First-principles data

AM05 run on Mg3CdTe4 in P-43m finished: calculated electronic band gap = 1.96 eV; vs experimental value: Mg3CdTe4 (alloy, F-43m): band gap = 2.8 eV (film)
DFT (r2SCAN) run on calcium magnesium selenide CaMgSe2 in No. 63 finished: average volume per atom = 25.5 A^3/atom
DFT-PBEsol run on indium gallium aluminum phosphide In2GaAl3P6 in No. 156 (remark: doubtful) finished: relative permittivity ε_r (electronic contribution, averaged over directions) = 9.438, direction-averaged lattice contribution to the thermal conductivity at 300 K = 27.76 W/m·K, lattice thermal conductivity κ_⊥ (normal to c) at 300 K = 34.92 W/m·K, lattice thermal conductivity in the c direction at 300 K = 13.43 W/m·K, average κ_L at 300 K (isotopically pure) = 28.03 W/m·K, directionally averaged long-wavelength refractive index = 3.072
DFT-PBEsol run on Li-Ti-Pd-Ga compound LiTiPdGa in No. 216 finished: CBM effective mass = 2.42 m_e